First-principles data

Within optB86b-vdW, alpha-Al is found to have an elastic constant C$_{33}$ of 113 GPa, an elastic constant C$_{44}$ of 31.3 GPa and an elastic constant C$_{66}$ of 31.3 GPa. In the lab, it shows a C44 of 28.5 GPa (cubic, single crystal, 298 K). Within DFT-r2SCAN, zinc-blende InP (space group F-43m) is found to have a ΔH$_{f}$ of -0.38 eV/atom. Measurements on it find a formation enthalpy of -22.3 kcal/mol (298 K). Within DFT-PBEsol, LaNiC2 (space group Amm2) is found to have a longitudinal sound speed of 6.19 km/s, a speed of sound (shear) of 3.52 km/s and a Debye temperature of 486 K. When it is measured, the Debye temperature is 445 K (orthorhombic Amm2, calorimetric, low-temperature specific heat). half-Heusler TiCoSb was studied in PBE0, where its cell volume per atom equals 16.4 A^3/atom. Within DFT-PBE, cubic BaF$_{2}$ (space group #225) is found to have a static dielectric constant of 9.1. Measurements on it find a static permittivity of 7.33 (fluorite, single crystal, at 1 MHz). Within r²SCAN+D3, cubanite (CuFe$_{2}$S$_{3}$) (remark: D3 may have made this false) is found to have a calculated E$_{g}$^dir of 0.81 eV. Ba$_{3}$Dy$_{2}$P$_{4}$S$_{16}$ (space group #60) was studied in BEEF-vdW, where its cell volume per atom equals 26.2 A^3/atom. Measurements on it find a volume of 24.72 Å³/atom (293 K, diffraction). Within r²SCAN+D3, PbBrF (space group P4/nmm) is found to have a polycrystalline shear modulus G of 19.4 GPa, an effective isotropic Young modulus Y of 51.1 GPa, an isotropic Poisson's ratio of 0.316, an elastic constant C$_{11}$ of 82.0 GPa, an elastic constant C$_{12}$ of 42.8 GPa and an elastic constant C$_{13}$ of 37.9 GPa. yellow-phase CsSnI$_{3}$ was studied in BLYP, where its ΔH$_{f}$ equals -1.00 eV/atom. α-MnSO$_{4}$ was studied in r²SCANh, where its lattice parameter a equals 5.274 Å, its b equals 8.055 Å and its unit-cell parameter c equals 6.783 Å. Experiment gives it a = 5.267, b = 8.046, c = 6.848 Å (diffraction, on the paper's own axes). Within DFT-HSE06, GdAlO3 perovskite (space group Pnma) (on the r2SCAN+D3 structure) (remark: on the structure from r²SCAN+D3, of the electrons alone, at long wavelengths) is found to have a real part of the refractive index of 1.98 and an optical birefringence of 0.0286. Within r²SCAN0, Na2Ti2Sb2O (space group I4/mmm) is found to have a Debye temperature of 346 K. In the lab, it shows a Debye temperature of 209 K (calorimetric, low-temperature heat capacity fit).